Q: What does HSE06+D3 give for triclinic C8H6O4S2W in P-1 (at 1 GPa)?
A: The a is 6.710 Å, the lattice constant b is 7.350 Å, the cell length c is 12.00 Å, the mass density is 2.614 g/cc, the avg. NN distance r_NN is 1.240 Å and the shortest O nearest-neighbour distance is 1.145 Å.
Experiment gives C8H6O4S2W (P-1) a = 6.878, b = 7.6, c = 12.318 Å (single crystal, 100 K, single-crystal X-ray diffraction, on the paper's own axes).